Computed values

trigonal Ge1 Pt6 Si2 (space group P31m), +1.5% biaxial strain parallel to (0001) | AM05 (remark: doubtful: the cell's symmetry or starting geometry may have kept it from a lower structure) | density of states within about 0.2 eV of the Fermi level 0.183 states/eV per atom
rhombohedral C2 Ge1 Si2 (space group R3m), +0.8% biaxial strain parallel to (0001) | DFT-PBEsol | strain normal to the (0001) plane -0.414 %
tetragonal Al1 Co2 Ir1 (space group P4/mmm) | DFT-PBE | density 11.40 g/cm³ | mean distance to the nearest neighbour 2.502 Å | lattice constant a 2.771 Å | mean distance from the Ir site to its 12 nearest neighbours 2.647 Å
monoclinic Ga2 Ni3 Sn2 (space group Cm) | DFT-PBE | formation energy -0.2 eV per atom
trigonal Hf1 Se1 Te1 (space group P3m1) | PET-OMAD-S (machine-learned potential) (remark: doubtful: it includes the strain energy of another functional's geometry) | formation energy -1.1 eV per atom
trigonal Al2 Cu1 (space group P3̄m1), in the unit cell of NiAl₂ | EAM (force field) (remark: doubtful: it relaxed to a cell whose proportions differ from the given one's by over 8%) | lowest optical phonon at the zone centre (negative if imaginary) 102.1 cm⁻¹
LaAg2 (space group P6/mmm) | PET-OMat-S (machine-learned potential) | lowest optical phonon at the zone centre (negative if imaginary) 74.59 cm⁻¹
orthorhombic Mo1 N3 Zr2 (space group Immm) | DFT-PBE (remark: doubtful: it includes the strain energy of another functional's geometry) | formation energy -1.4 eV per atom
hexagonal Mo1 Se1 Te1 (space group P6̄m2), +2.25% biaxial strain parallel to (0001) | DFT-PBEsol | computed smallest direct gap 0.863 eV
hexagonal Al1 N3 Ti4 (space group P6₃/mmc) | PET-MAD-S 1.6 (machine-learned potential) (remark: without LO-TO splitting) | highest zone-center phonon frequency 594 cm⁻¹ [measured: highest zone-centre phonon 592 cm⁻¹ (300 K, Raman scattering)]
C14 Laves phase TaCo₂ | PET-OMat-S (machine-learned potential) | formation energy -0.2 eV per atom
orthorhombic Ag2 Au1 In2 (space group Aea2) | DFT-PBEsol | volume 21 Å³ per atom